How well do first-principles methods describe LiMnVF6 (P321)?

Volume. Calculations give 11.3 Å³/atom with r2SCAN+U and 11.91 Å³/atom with PBE+U. In the lab it is 11.32 Å³/atom (293 K, diffraction).

Density. Calculations give 3.7 g/cm³ with r2SCAN+U. Measurements give 3.705 g/cm³ (trigonal, LiMnGaF6 type, X-ray density).

Lattice constant a. Calculations give 8.861 Å with PBE+U. Experiment gives 8.711 Å (293 K, diffraction).

Lattice constant c. Calculations give 4.727 Å with PBE+U. In the lab it is 4.651 Å (trigonal, LiMnGaF6 type) and 4.653 Å (293 K, diffraction).